Computed values

According to HSE06+D3, tetragonal Li4NaCs2SbTe2 [P4/nmm] has a computed minimum direct energy gap of 1.74 eV, a computed electronic band gap Eg with SOC included of 1.53 eV, a density of 4.41 g/cc and an energy above the convex hull of competing phases of 16 meV atom⁻¹.
According to DFT (r2SCAN), monoclinic Nb3Ag2O7F3 [P21] has a computed minimum direct energy gap of 2.16 eV and a computed electronic band gap Eg with SOC included of 2.01 eV.
At the hybrid DFT (HSE06) level, ThZnAsN [R-3m] shows a computed minimum direct energy gap of 1.50 eV and a computed electronic band gap Eg with SOC included of 1.26 eV.
According to hybrid DFT (HSE06), Mg7Al22O40 [C2] has a computed minimum direct energy gap of 6.41 eV.
At the hybrid DFT (HSE06) level, orthorhombic gadolinium titanium tantalate (GdTiTaO6) [Pna21] shows a computed minimum direct energy gap of 4.82 eV.
According to hybrid DFT (HSE06), orthorhombic La2Se2S [Pnma] has a computed minimum direct energy gap of 1.39 eV and a computed electronic band gap Eg with SOC included of 1.33 eV.
At the hybrid DFT (HSE06) level, tetragonal AlAuZn2Te4 [I-42m] shows a computed minimum direct energy gap of 1.67 eV.
At the hybrid DFT (HSE06) level, Cd4TeSe3 [Pmm2] shows a computed minimum direct energy gap of 1.28 eV and a computed electronic band gap Eg with SOC included of 1.14 eV.
At the hybrid DFT (HSE06) level, rhombohedral SF8 [R-3] shows a computed minimum direct energy gap of 7.14 eV.
At the hybrid DFT (HSE06) level, r-boron nitride shows a computed minimum direct energy gap of 6.11 eV. Measurements on BN (hexagonal (h-BN), P63/mmc) find a smallest direct gap of 6.4 eV (film, 300 K, photocurrent spectroscopy).
According to hybrid DFT (HSE06), tetragonal InPS4 [I-4] has a computed minimum direct energy gap of 3.68 eV, a computed electronic band gap Eg with SOC included of 3.58 eV, a density of 2.98 g/cc and an energy above the convex hull of competing phases of -16 meV atom⁻¹. In experiments on it, the band gap is 3.44 eV and the density is 3.16 g/cm³ (tetragonal).
At the hybrid DFT (HSE06) level, monoclinic NaTl2CdP3O12 [C2/c] shows a computed minimum direct energy gap of 3.41 eV and a computed electronic band gap Eg with SOC included of 3.34 eV.
At the hybrid DFT (HSE06) level, Nd2ZnO4 [P42/ncm] (remark: 4f levels left out) shows a computed minimum direct energy gap of 2.97 eV and a computed electronic band gap Eg with SOC included of 2.96 eV.
At the hybrid DFT (HSE06) level, Cu2BeSiSe2S2 [Pc] shows a computed minimum direct energy gap of 3.03 eV, a density of 4.38 g/cc and an energy above the convex hull of competing phases of 12 meV atom⁻¹.
According to hybrid DFT (HSE06), rhombohedral AgAcO2 [R-3m] has a computed minimum direct energy gap of 4.17 eV.
At the HSE06+D3 level, tetragonal ScClF2 [P4/mmm] shows a computed minimum direct energy gap of 5.90 eV, a density of 2.27 g/cc and an energy above the convex hull of competing phases of 17 meV atom⁻¹.
At the hybrid DFT (HSE06) level, tetragonal Rb2TeCl4 [I4/mmm] shows a computed minimum direct energy gap of 3.19 eV and a computed electronic band gap Eg with SOC included of 3.09 eV.
At the hybrid DFT (HSE06) level, cubic Pd3BaO4 [Pm-3n] shows a computed minimum direct energy gap of 0.27 eV and a computed electronic band gap Eg with SOC included of 0.20 eV.
According to hybrid DFT (HSE06), CdS [P42/mnm] has a computed minimum direct energy gap of 2.33 eV. Measurements on CdS (wurtzite, P63mc) find a band gap of 2.53 eV (300 K).
At the hybrid DFT (HSE06) level, orthorhombic VCuCs2Te4 [Fddd] shows a computed minimum direct energy gap of 1.40 eV and a computed electronic band gap Eg with SOC included of 1.06 eV.
At the hybrid DFT (HSE06) level, monoclinic Cu2SiS3 shows a computed minimum direct energy gap of 2.51 eV. Measurements on it find a band gap of 2.56 eV (powder).
At the hybrid DFT (HSE06) level, orthorhombic BeZnSe2 [Pna21] shows a computed minimum direct energy gap of 3.70 eV.
At the hybrid DFT (HSE06) level, orthorhombic PdBa3O4 [Pmmm] shows a computed minimum direct energy gap of 2.32 eV and a computed electronic band gap Eg with SOC included of 1.72 eV.
At the DFT (r2SCAN) level, LiPO3NH3 [R3] shows a computed minimum direct energy gap of 5.85 eV.
According to hybrid DFT (HSE06), rhombohedral GdTlSe2 [R-3m] has a computed minimum direct energy gap of 1.88 eV and a computed electronic band gap Eg with SOC included of 1.81 eV.
According to hybrid DFT (HSE06), triclinic ScCuY2O6 [P-1] has a computed minimum direct energy gap of 2.49 eV.
According to hybrid DFT (HSE06), orthorhombic Ca2AsN3 [Cmc21] has a computed minimum direct energy gap of 4.02 eV and a computed electronic band gap Eg with SOC included of 3.92 eV.
At the hybrid DFT (HSE06) level, rhombohedral CdSrO2 [R-3m] shows a computed minimum direct energy gap of 3.65 eV, a computed electronic band gap Eg with SOC included of 3.17 eV, a density of 6.50 g/cc and an energy above the convex hull of competing phases of 23 meV atom⁻¹.
At the r2SCAN+rVV10 level, tetragonal GaMgBaLiSiN4 [I-4] shows a computed minimum direct energy gap of 2.88 eV.
According to DFT (r2SCAN), TlAl3N4 [Pmn21] has a computed minimum direct energy gap of 2.07 eV.
At the hybrid DFT (HSE06) level, rhombohedral Bi4Sb3Cl21 [R3] shows a computed minimum direct energy gap of 3.25 eV and a computed electronic band gap Eg with SOC included of 2.26 eV.
According to hybrid DFT (HSE06), MgTe [F-43m] has a computed minimum direct energy gap of 3.33 eV and a computed electronic band gap Eg with SOC included of 3.04 eV. Experiment gives it a band gap of 3.6 eV.